Computed values

- ordered Cs0.25K0.75I (space group Pm-3m): GGA-PBEsol hole eff. mass (directional harmonic avg.) 0.958 mₑ, GH 5.40 GPa, aggregate Young's modulus Y (VRH) 13.99 GPa, maximum zone-centre vibrational frequency of the computational cell 97.20 1/cm, mixing enthalpy with respect to Fm-3m KI and Fm-3m CsI 23.30 meV per atom, νH 0.295
- fcc Sn: PBE+D3(BJ) electronic density of states near the Fermi level (within about 0.2 eV) 0.532 states/eV per atom, avg. Fermi velocity vF 15.03 10⁵ m/s, intraband plasma frequency ωp (isotropic average) 11.11 eV, (ρλ)_avg over directions 6.245 10⁻¹⁶ Ω m², energy relative to the β-Sn phase 24.54 meV per atom
- silver subfluoride (Ag2F), uniaxially strained by -1% along [1-100]: RPBE electronic density of states near the Fermi level (within about 0.2 eV) 0.130 states/eV per atom, intraband plasma frequency ωp (isotropic average) 4.408 eV, (ρλ)_avg over directions 25.01 10⁻¹⁶ Ω m², elastic strain energy 0.185 meV per atom, σ (uniaxial, tension positive) -0.397 GPa
- zinc-blende InP (space group F-43m): r2SCAN+SOC calculated bandgap energy 1.02 eV; vs measured: band gap 1.35 eV (cubic (-43m))
- TaHfC2 (space group P4/mmm): GGA-PBEsol ρ(300 K) 14.9 μΩ cm
- ordered Sc0.5Al0.5N (space group R-3m), under biaxial strain of -1.6% in the (0001) plane: LAK calculated bandgap energy 1.44 eV
- β-AlCo: GGA-PBEsol (remark: without LO-TO splitting) highest optical phonon frequency at Γ 343 1/cm
- AlLiTe2 (space group I-42d): DFT-LDA cell volume per atom 28.5 Å3/atom
- half-Heusler TiNiGe (space group F-43m): GW (G0W0 from PBE) calculated bandgap energy 0.97 eV
- rutile-type OsO2, under biaxial strain of -1.5% in the (110) plane: GGA-PBE cell volume per atom 10.7 Å3/atom; vs measured: unstrained OsO2 (P42/mnm): volume 10.75 Å³/atom (diffraction)
- Al2IrRh (space group P4/mmm): r²SCAN electronic density of states near the Fermi level (within about 0.2 eV) 0.241 states/eV per atom, avg. Fermi velocity vF 4.786 10⁵ m/s, GH 113.0 GPa, aggregate Young's modulus Y (VRH) 291.7 GPa, C11 356.1 GPa, C12 167.0 GPa
- B2PSb (space group R3m): PBE0@PBE calculated bandgap energy 1.56 eV
- TaHf2C3 (space group P-3m1): PET-OMAD-S (machine-learned potential) compression modulus 255 GPa
- zinc-blende BeS, uniaxially strained by +1.5% along [111]: r2SCAN0 calculated lowest direct band-gap energy E_dir 7.681 eV
- ScY2AlN4 (space group Cmmm): DFT-LDA cell volume per atom 12.1 Å3/atom
- AlB3N4 (space group Cm): PET-OMAD-S (machine-learned potential) compression modulus 300 GPa
- α′-Ag3In (space group Pm-3m), at 2.5 GPa: DFT-LDA avg. Fermi velocity vF 12.66 10⁵ m/s
- ordered Hf0.5Ti0.5N (space group P4/nmm), 2/2 superlattice: GGA-PBEsol ρ(300 K) 24.3 μΩ cm
- KI (space group Fm-3m): GGA-PBEsol (remark: without LO-TO splitting) highest optical phonon frequency at Γ 99 1/cm; vs measured: KI (Fm-3m): highest zone-centre phonon 101 cm⁻¹ (film, far-infrared transmission)
- rock-salt TiN, uniaxial [110] strain of -3.6%, laterally clamped: GGA-PBEsol wavenumber of the lowest-lying optical phonon at the Brillouin zone centre (negative if imaginary) 536.3 1/cm, electron-phonon mass enhancement parameter λ 0.628, 300 K electron mean free path 5.043 nm
- SnPb2S2Se (space group I4/mmm): PET-OMat-S (machine-learned potential) E_f -0.51 eV atom⁻¹
- zinc-blende InSb (space group F-43m): PBEsol0 (remark: doubtful: the run may have ended in a false, metastable or unconverged electronic or spin state) calculated bandgap energy 0.00 eV; vs measured: band gap 0.17 eV (sphalerite, 300 K, direct)
- matlockite-type BaFI (space group P4/nmm): PET-OMAD-S (machine-learned potential) cell volume per atom 28.0 Å3/atom; vs measured: volume 28.74 Å³/atom (diffraction)
- body-centered cubic Ba, at 1.5 gigapascals: PBEsol+SOC electronic density of states near the Fermi level (within about 0.2 eV) 1.267 states/eV per atom, avg. Fermi velocity vF 3.861 10⁵ m/s
- Mg3SrO4 (space group Pm-3m): GGA-PBEsol (remark: doubtful: the cell and its end members may not have kept one structure) mixing enthalpy with respect to Fm-3m SrO and Fm-3m MgO 349.0 meV per atom
- NaH (space group Fm-3m): DFT-LDA calculated bandgap energy 3.44 eV
- KLiBr2 (space group P4/mmm): GGA-PBEsol (remark: doubtful: the cell and its end members may not have kept one structure) mixing enthalpy with respect to Fm-3m LiBr and Fm-3m KBr 129.5 meV per atom
- ceria (CeO2): r2SCANh calculated lowest direct band-gap energy E_dir 3.168 eV; vs measured: smallest direct gap 3.27 eV (cubic fluorite, powder, UV-vis absorption)
- ZnO (space group F-43m), +2.4% biaxial strain in the (001) plane: PBE+D3 calculated bandgap energy 0.77 eV; vs measured: unstrained ZnO (zinc blende, F-43m): band gap 3.27 eV
- antifluorite Rb2Se (space group Fm-3m), under biaxial strain of -1.5% in the (001) plane: DFT-LDA effective mass of electrons 0.30 mₑ
- wurtzite SiGe (space group P63mc), -2.4% biaxial strain in the (0001) plane: GGA-PBEsol GH 58.92 GPa, aggregate Young's modulus Y (VRH) 146.9 GPa, C11 189.9 GPa, C12 60.85 GPa, C13 39.64 GPa
- zinc-blende AlP: rSCAN cell volume per atom 20.4 Å3/atom